rVV10 predicts that TaMo2S2Se4 in P3m1 has a calculated band gap of 0.00 eV.

MACE-MPA-0 (machine-learned potential) predicts that Li1 S1 Sb1 in #11 has a volume of 24.6 Å³ per atom.

r²SCAN predicts that Pb3 Se2 Te1 in #164 has a lowest optical phonon at the zone centre (negative if imaginary) of 20.79 cm⁻¹.

HSE06 predicts that Hf2 Mn1 Pt4 V1 in #65 has a volume of 16.4 Å³ per atom.

PBEsol gives Cs2OsO2F4 in C2/m (+2.4% uniaxial strain along [001]) (remark: without LO-TO splitting) a highest zone-center phonon of 927 cm⁻¹.

WC+SOC predicts that Bi1 Ge1 Te2 in #166 has a density of states within about 0.2 eV of the Fermi level of 0.539 states/eV per atom and a mean Fermi velocity of 7.688 10⁵ m/s.

rVV10 gives Cr1 Fe1 Hf2 Mn2 in #12 (remark: doubtful) a density of states within about 0.2 eV of the Fermi level of 0.855 states/eV per atom, a spin polarisation near the Fermi level of 17.57 % and a largest spin moment on one atom of 1.575 μB.

r²SCAN predicts that Ag1 Mg1 Rb1 Te2 in #119 (uniaxial [001] strain of +1%) has a lowest optical phonon at the zone centre (negative if imaginary) of 44.52 cm⁻¹, a mean electronic relative permittivity of 5.366 and a long-wavelength refractive index (mean over directions) of 2.316.

r²SCAN predicts that Nb3 Ta1 W2 Zn2 in #107 has a density of 12.09 g/cm³, a mean distance to the nearest neighbour of 2.775 Å, a lattice constant a of 4.644 Å, a lattice constant c of 12.20 Å, a mean distance from Nb to its 14 nearest neighbours of 2.962 Å and a mean distance from Ta to its 14 nearest neighbours of 2.959 Å.

PET-MAD-S 1.6 (machine-learned potential) gives Y4Ga2N in I4/mmm an elastic constant C44 of 31.76 GPa, a Poisson's ratio (Hill average) of 0.260, a longitudinal speed of sound in a polycrystal of 5.051 km/s, a transverse speed of sound in a polycrystal of 2.876 km/s and an elastic Debye temperature of 332.6 K.

WC predicts that Fe2 Mg1 O3 in #12 (remark: not the ground state) has a magnetic moment of 0.00 μB per atom.

PBEsol gives Mg2ZnHg3Se3Te3 in Cm a volume of 29.7 Å³ per atom.

PET-OMat-S (machine-learned potential) gives Co1 Ru1 Ta6 in #200 a bulk modulus of 208 GPa.

PBEsol gives In2Si2O7 in C2/m (-1% uniaxial strain along [001]) a lowest optical phonon at the zone centre (negative if imaginary) of 105.6 cm⁻¹.

MACE-MPA-0 (machine-learned potential) predicts that Rh3 Ru5 in #38 (remark: without LO-TO splitting) has a highest zone-center phonon of 230 cm⁻¹.

MACE-MPA-0 (machine-learned potential) predicts that Ca1 Ni1 Sn3 in #107 has a formation energy of -0.38 eV per atom.

HSE06+D3 predicts that CdCl2-type MgCl2 has a volume of 22.9 Å³ per atom. Measurements on it find a volume of 21.88 Å³/atom (diffraction).

HSE06+D3 predicts that Al2 S4 Te1 in #12 has a calculated band gap of 2.50 eV.

MACE-MPA-0 (machine-learned potential) gives InCrO2 in R-3m (+1.5% biaxial strain in the (11-20) plane) an energy relative to the unstrained cell of 5.572 meV/atom and a mean in-plane stress, positive in tension of 4.211 GPa.

PBEsol predicts that Hf1 Ir1 Ru1 Y1 in #139 has a formation energy of -0.71 eV per atom.

rVV10 predicts that Cl5 H2 In1 in #1 has a volume of 23.4 Å³ per atom.

LDA (VWN) gives cubic perovskite CsHgF3 in Pm-3m (remark: doubtful) a hole mass (harmonic mean over directions) of 0.794 m_e.

PBEsol gives C1 N3 Ru1 Ti3 in #25 a volume of 9.6 Å³ per atom.

HSE06 gives Au1 Cu3 Li2 in #123 a lowest optical phonon at the zone centre (negative if imaginary) of 82.38 cm⁻¹.